Mn2Se3 (R-3) by DFT (PBEsol) => net magnetization 0.00 Bohr magnetons per atom
tetragonal Fe₄Ge₂IrPd (No. 115) by rVV10 => net magnetization 1.14 Bohr magnetons per atom
tetragonal CoPt (No. 123), fixed RuPt cell by SCAN+rVV10 => net magnetization 1.21 Bohr magnetons per atom; vs observed: unstrained CoPt (P4/mmm): net moment = 1.2 μB/atom
monoclinic CoNiO₆Sc₂ (No. 14) by r2SCAN meta-GGA => net magnetization 0.10 Bohr magnetons per atom
orthorhombic Co₄La₂MgZn (No. 38) by r2SCAN meta-GGA => net magnetization 0.63 Bohr magnetons per atom
MnRu3Co (I4mm), on the lattice of MnFe3Co by r2SCAN meta-GGA => net magnetization 1.11 Bohr magnetons per atom
orthorhombic B₃C₂Gd₂ (No. 65), +1.5% axial strain in the [001] direction by PBEsol+U => net magnetization 2.06 Bohr magnetons per atom
monoclinic CFe₂Sc₂Sn₂ (No. 12), ferromagnetic order by DFT (PBEsol) => net magnetization 0.26 Bohr magnetons per atom
orthorhombic Sb₂U (No. 62) by r2SCAN meta-GGA => net magnetization 0.76 Bohr magnetons per atom
Zn2Ni12CuAg (Cmmm), -2.25% biaxial strain in the (001) plane by DFT (PBEsol) => net magnetization 0.29 Bohr magnetons per atom
tetragonal CrPd₂Rh (No. 123) by TM => net magnetization 0.55 Bohr magnetons per atom
monoclinic MoS₈Ti₂Zr (No. 10), -0.75% axial strain in the [100] direction by r2SCAN+rVV10 => net magnetization 0.15 Bohr magnetons per atom
tetragonal CoInNi₂ (No. 123) by DFT-LDA => net magnetization 0.50 Bohr magnetons per atom
BiTl2FeO6 (P1), spins up-up-down by HISS => net magnetization 0.17 Bohr magnetons per atom
Cr2Se2ClI (Pmm2), +2% biaxial strain in the (001) plane by HSE12s => net magnetization 1.00 Bohr magnetons per atom
triclinic F₆MnTi (No. 2), ε_biax = -3% in the (010) plane by HLE16 => net magnetization 0.00 Bohr magnetons per atom
trigonal Co₄Fe₃Mn₃ (No. 156) by HSE06 hybrid DFT => net magnetization 2.82 Bohr magnetons per atom
tetragonal CuNi₄Pt₅ (No. 123) by r2SCAN meta-GGA => net magnetization 0.55 Bohr magnetons per atom
CoAl6 (R-3m), spins alternating (0001) planes by DFT (PBEsol) => net magnetization 0.00 Bohr magnetons per atom
Mn8Co10NiPd (I4/mmm), -1.2% biaxial strain in the (001) plane by r2SCAN meta-GGA => net magnetization 1.87 Bohr magnetons per atom
tetragonal BCu₄Ni₂Ti₂ (No. 139), fixed Ti₂Rh₄Ni₂B cell by HSE06 hybrid DFT => net magnetization 0.46 Bohr magnetons per atom
beta-BMn, +1.5% biaxial (010) strain at constant perpendicular cell length by DFT (PBEsol) => net magnetization 0.91 Bohr magnetons per atom; vs observed: unstrained BMn (Pnma): saturation moment per atom = 0.96 μB (0 K)
CaCoS2O8 (C2/m), spins parallel by PBEsol+SOC => net magnetization 0.25 Bohr magnetons per atom
Cs2CoF5 (P4/mmm) by DFT (PBEsol) => net magnetization 0.00 Bohr magnetons per atom